C4H5AgN4S2 (P-1): calculated and measured properties

Volume
- calculated, r²SCAN+rVV10: 12.21 Å³/atom
- lab: 13.21 Å³/atom (293 K, diffraction)